monoclinic PtRh6 (C2/m, monoclinic) was studied in MS1, where its volume equals 13.8 Å³ per atom.
Measurements on Li3N (P6/mmm) find a volume of 11.36 Å³/atom (diffraction). cubic lithium nitride (Pm-3m, cubic) was studied in M06-SX, where its volume equals 14.1 Å³ per atom.
Within r2SCAN, trigonal CdCa2O3 (P-3m1, trigonal) is found to have a shear modulus (Hill average) of 66.37 GPa, a Young's modulus (Hill average) of 169.4 GPa, an elastic constant C11 of 222.8 GPa, an elastic constant C12 of 82.26 GPa and an elastic constant C13 of 79.67 GPa.
Ca8Cu (Fm-3m) was studied in SG4 (remark: doubtful), where its density of states within about 0.2 eV of the Fermi level equals 1.232 states/eV per atom.